Fe$_{2}$B (I4/mcm), 4.5 GPa
functional: PBEsol+SOC
density of states within about 0.2 eV of the Fermi level: 0.863 states/eV per atom
largest spin moment on one atom: 1.596 μB
largest orbital moment on one atom, in size: 0.035 μB
measured: Fe2B (tetragonal CuAl2-type, I4/mcm) at ambient pressure: ordered moment 1.9 μB (for Fe)

V$_{4}$Co$_{5}$P$_{5}$ (I-4)
functional: GGA-PBEsol
energy of formation: -0.69 eV/atom

LuFeNO (P4/mmm), +−+− spin arrangement
functional: HISS
net moment: 0.00 μB/atom

As$_{4}$S$_{3}$ (R-3m)
functional: HSE12
computed band gap: 0.47 eV

LaPtGa$_{2}$ (Cmmm), (010) in-plane biaxial strain of -3%
functional: r²SCAN
volume: 20.4 Å³/atom

AgAlGeS$_{4}$ (I-4), [001] axis strained uniaxially by -2%
functional: HSE
computed smallest direct gap: 3.470 eV
hole mass (harmonic mean over directions): 1.167 m_e
median energy of the optical transitions: 6.918 eV

MnZn$_{2}$WO$_{6}$ (P1), spin spiral, turn angle 120°
functional: PBEsol+U
largest spin moment on one atom: 4.046 μB
energy relative to the parallel start: -9.540 meV per Mn atom

Rh$_{2}$CuAl (P2/m)
functional: r²SCAN
remark: doubtful
mean Fermi velocity: 4.357 10⁵ m/s

In8P4As3Sb (P3m1)
functional: MACE-MPA-0 (machine-learned potential)
elastic constant C44: 20.69 GPa
Poisson's ratio (Hill average): 0.321
Vickers hardness (empirical estimate): 3.437 GPa
longitudinal speed of sound in a polycrystal: 4.154 km/s
transverse speed of sound in a polycrystal: 2.134 km/s
elastic Debye temperature: 232.0 K

NiCu2Al3 (P4/mmm), on the lattice of AuCu2Al3
functional: LAK
density of states within about 0.2 eV of the Fermi level: 0.279 states/eV per atom

Mg5NiIn (P4/mmm), +0.75% biaxial strain in the (001) plane
functional: HSE
density of states within about 0.2 eV of the Fermi level: 0.289 states/eV per atom

ordered Sb$_{0.5}$P$_{0.5}$As$_{2}$Ga$_{2}$ (R3m)
functional: GGA-PBEsol
density of states within about 0.2 eV of the Fermi level: 0.336 states/eV per atom